compound	symmetry	case	theory	remark	result	experiment
Ga2Al2GeO8	Cm	neutral Ga vacancy (4-fold site), 26-atom cell, from the pure elements	DFT (PBEsol)	-	formation energy 9.53 eV	-
rhombohedral iron dichloride	#166	atomically thin sheet, 4L	DFT (PBE)	-	density of states within about 0.2 eV of the Fermi level 0.848 states/eV per atom; spin polarisation near the Fermi level -100 %; largest spin moment on one atom 3.409 μB	-
α-SnS	Pnma	sheet, 3 layers	r2SCAN+rVV10	-	electron affinity 3.42 eV	SnS (Pnma): electron affinity 3.65 eV (single crystal, 300 K, XPS and IPES)
tetragonal BaBr2Na4S2	#123	neutral oxygen in an interstitial position, supercell of 36 atoms	HSE06 hybrid DFT	-	calculated widest gap near the Fermi level 3.211 eV; calculated gap between filled and empty levels 3.211 eV	-
monoclinic Hf3S8Ti	#10	neutral missing sulfur atom (site 1 of 4), 24-atom supercell, referenced to the pure elements	MACE-MPA-0+D3(BJ) (machine-learned potential)	-	formation energy 3.33 eV	-
hexagonal niobium(IV) selenide	#194	atomically thin sheet, 3L	DFT-LDA	-	density of states within about 0.2 eV of the Fermi level 0.629 states/eV per atom	-
rhombohedral ClHLi2(10-10)	#166	d_slab = 4.8 Å	HSE06@PBE	-	electron affinity 1.94 eV	-
hexagonal hafnium(III) nitride(10-10)	#194	d_slab = 10.8 Å	DFT (PBEsol)	-	density of states within about 0.2 eV of the Fermi level 0.375 states/eV per atom	-
triclinic HfO8SnZr2	#2	-	DFT (PBE)	-	volume 13.0 Å³/atom	-
rhombohedral distrontium nitride(11-20)	#166	d_slab = 7.7 Å	DFT (PBE)	-	ionization energy 2.17 eV	-
hexagonal boron nitride	#187	atomically thin sheet, 2L	non-SCC DFTB+LJ (tight binding)	-	calculated band gap 3.93 eV	BN (P-6m2): optical gap 6.15 eV (nanostructure, 1 layer, 4 K, deep-UV reflectance contrast)
tetragonal MgSe2Zn	#115	iron incorporated on the magnesium sublattice, 25% Fe-doped	HSE06 hybrid DFT	-	calculated gap between filled and empty levels 2.563 eV; net spin moment of the cell 4 μB; largest spin moment on one atom 3.568 μB	-
omega-titanium(0001)	-	d_slab = 14.9 Å	r2SCAN meta-GGA	-	work function 3.35 eV	Ti (hcp, P63/mmc): work function 4.45 eV ((0001) face)
trigonal MoS2Se2W	#156	arsenic incorporated on the selenium sublattice (next to 3 W), 1/8 substitution	SevenNet-0+D3(BJ) (machine-learned potential)	-	substitution energy 0.88 eV	-
rhombohedral CeI2LaTe	#160	-	DFT-LDA	-	calculated band gap 0.00 eV	-
orthorhombic AlGaIn2N6Sc2	#25	mercury incorporated on the indium sublattice (site 2 of 2), 1/4 substitution	DFT (PBE)	doubtful: the moment doesn't fit the electron count, so bands are partly filled on this k-mesh	net spin moment of the cell 0.540 μB; largest spin moment on one atom 0.055 μB	-
rhombohedral AlCaInO4	#160	-	MACE-MPA-0 (machine-learned potential)	without LO-TO splitting	highest zone-center phonon frequency 682 cm-1	-
tetragonal GaLi2PTe	#123	-	DFT (PBE)	-	formation energy -0.48 eV/atom	-
monoclinic LuO7ScSi2	#5	neutral missing oxygen atom (site 3 of 4), 33-atom supercell, referenced to the pure elements	r2SCAN+rVV10	doubtful: it includes the strain energy of another functional's geometry	formation energy 5.92 eV	-
orthorhombic Hg2Te3Zn(010)	#44	d_slab = 13.8 Å	DFT (PBEsol)	-	calculated smallest direct gap 0.486 eV	-
rhombohedral cesium hexafluoroniobate(V)	#148	-	PET-MAD-S 1.6 (machine-learned potential)	-	volume 18.2 Å³/atom	volume 18.22 Å³/atom (diffraction)
Ta2O5	Pbam	neutral Cu interstitial, 28-atom cell, O-rich	DFT (PBEsol)	-	formation energy 2.28 eV	-
rhombohedral AlInN2(11-20)	#160	d_slab = 9.9 Å	HSE06@PBE	-	ionization energy 6.03 eV	-
Ga5PAs2Sb2	R3m	(11-20) surface, 4.1 Å film	SevenNet-0 (machine-learned potential)	-	surface energy 0.35 J/m2	-